Computed values

| crystal | symmetry | case | method | theoretical smallest direct gap [eV] | expt. |
|---|---|---|---|---|---|
| h-BN | P6_3/mmc, hexagonal | under an applied pressure of 4.5 GPa | GW (G₀W₀@PBE) | 4.622 | BN (hexagonal layered, P63/mmc): smallest direct gap 6.36 eV (film, 300 K, photocurrent excitation spectroscopy) |
| CdZn3O4 | P3m1 | - | HSE03 | 1.454 | CdZn3O4 (alloy, P63mc): band gap 2.46 eV (film, near-band-edge luminescence) |
| W3MoO12 | P4 | - | DFT-HSE06 | 1.842 | - |
| HfZr2O6 | P-3m1, trigonal | under an applied pressure of 5 GPa | AM05 | 3.704 | - |
| MoW2S3Se3 | - | two-dimensional (2D) nanosheet | GFN1-xTB (tight binding) | 1.859 | - |
| 2H-Si0.5Ge0.5 | - | - | HSE03+SOC | 0.898 | - |
| ordered Cd0.5Zn0.5Se0.5Te0.5 | R3m, rhombohedral | (10-10) biaxial strain, ε = -2.4% | HSE06+D3(BJ)-ATM | 1.535 | - |
| ordered Sc0.4In0.4Ga0.2N | R3m, rhombohedral | - | DFT-PBEsol | 1.434 | - |